crystal; symmetry; case; method; result; experimental value
Zr5N6 (10-1); #12; -; DFT-PBEsol; surface energy σ 1.3 J/m2; -
wurtzite-derived Zn3MoN4; -; -; Boltzmann equation in the hybrid HSE06; "κC/(κP + κC) at room temperature (phonon BTE, HSE06) 0.95 %; max/min LTC anisotropy at room temperature (DFT-HSE06 + BTE) 1.22; lowest principal lattice thermal conductivity (LTC) at room temperature from an HSE06 phonon BTE calculation 27.84 W/m-K; average phonon linewidth as a percentage of frequency at room temperature from a BTE calculation at the HSE06 level 1.31 %; average lattice thermal conductivity at room temperature from the Boltzmann transport equation (HSE06) 30.36 W/m-K; directionally averaged HSE06 κL at room temperature with 50 nm grains 8.2 W/m-K"; -
CdAlSbTe; #31; -; HSEsol; formation enthalpy -0.4 eV/atom; -
Ba2Te3; I41md; -; DFT-r2SCAN; volume 39 A^3/atom; -
W2NiP3; #12; -; DFT-r2SCAN; volume 14 A^3/atom; -
RbInW2O8; P-3m1; (10-13) surface; DFT-r2SCAN; surface energy σ 0.4 J/m2; -
TiICl2; #2; -; Boltzmann equation in r²SCAN+U+rVV10; "wave-like tunneling fraction of the lattice thermal conductivity at room temperature from the Boltzmann transport equation with r2SCAN+U 4.66 %; mean fractional linewidth ⟨Γ/ω⟩ at room temperature from the r2SCAN+U phonon Boltzmann equation 2.34 %"; -
La5O2NS4; #11; -; HSE06+D3; magnetic moment 0.0 μB/atom; -
LiInGe2Se6; Cc; (010) surface; DFT-r2SCAN; surface energy σ 0.3 J/m2; -
Rh2MnPb; Fm-3m; -; DFT-r2SCAN; "largest local moment 4.08 μ_B; Js 0.91 T; Fermi-level spin polarization magnitude 59 %; energy of the lowest non-ferromagnetic order relative to the ferromagnetic state 119 meV per magnetic atom"; saturation moment per atom = 1.03 μB (saturation magnetisation)
alpha-Al2O3; -; -; DFT-r2SCAN; formation enthalpy -3.3 eV/atom; formation enthalpy = -1669.8 kJ/mol (α, 298 K)
telluronevskite (Bi3TeSe2); P-3m1; -; r²SCAN+rVV10; "MFP below which phonons contribute 50% of κ_lat at room temperature (r²SCAN, BTE) 18.2 nm; four-phonon (4ph) share of scattering among the phonons responsible for heat transport at room temperature from the Peierls–Boltzmann equation in r2SCAN 9.5 %"; -